Simulation summary

- CuKO₃Y (Imm2, No. 44): r²SCAN volume 13.3 Å³/atom
- Ag₂BaS₂ (P3̄m1, No. 164), -1.5% biaxial strain in the (10-10) plane: r²SCAN calculated smallest direct gap 1.355 eV
- Ge₇Pb (P3m1, No. 156), at 4 GPa: GFN1-xTB (tight binding) density of states at the Fermi level 0.127 states/eV per atom
- Al4As3Sb (Cm): PBEsol (remark: doubtful) mean electron effective mass 0.32 m_e
- AlGaIn₂O₆ (Imm2, No. 44): MACE-MPA-0 (machine-learned potential) formation energy -2.12 eV/atom
- delafossite AgTaN2 (R-3m), +1% biaxial strain in the (0001) plane: r²SCAN lattice constant a 3.174 Å, lattice constant c 18.82 Å, density 9.616 g/cm³, mean distance to the nearest neighbour 2.099 Å, shortest distance from Ag to its first shell of neighbours 2.097 Å, longest distance from Ag to its first shell of neighbours 2.097 Å; vs measured: unstrained AgTaN2 (R-3m): a = 3.141, c = 18.81 Å (powder)
- Ce₃O₈Zr (P4/mmm, No. 123): PBEsol volume 12.5 Å³/atom
- As₂BaCuRu (I4̄m2, No. 119), +2% uniaxial strain along [001]: PBE lattice constant a 4.100 Å, lattice constant c 12.92 Å, density 6.907 g/cm³, mean distance to the nearest neighbour 2.654 Å, shortest distance from Ba to its first shell of neighbours 3.458 Å, longest distance from Ba to its first shell of neighbours 4.577 Å
- TiSiCSn (R3m): SCAN density of states within about 0.2 eV of the Fermi level 0.491 states/eV per atom, mean Fermi velocity 2.905 10⁵ m/s, spin polarisation near the Fermi level 51.53 %, largest spin moment on one atom 0.362 μB
- AsIn₂N (Pmn2₁, No. 31), +3.6% biaxial strain in the (001) plane: PBE lowest optical phonon at the zone centre (negative if imaginary) 43.28 cm⁻¹
- HfS₂ (hafnium disulfide), sheet: PBEsol electron affinity 5.20 eV
- O₅SnW (Cc, No. 9): r²SCAN longest distance from Sn to its first shell of neighbours 2.246 Å
- Al₃As₂Ga₂P₃ (R3m, No. 160): PET-OMat-S (machine-learned potential) formation energy -0.49 eV/atom
- LaScO3 (I4/mcm): HSE06 calculated band gap 4.71 eV; vs measured: LaScO3 (Pnma): band gap = 6.0 eV (onset of optical conductivity)
- PdPt₃Sn₄Ti₄ (P4̄3m, No. 215), +4.5% shear strain between [110] and [001]: PBEsol mean electron effective mass 1.44 m_e
- ZrPt (Pm-3m): PBEsol volume 18.2 Å³/atom; vs measured: volume = 18.13 Å³/atom (diffraction)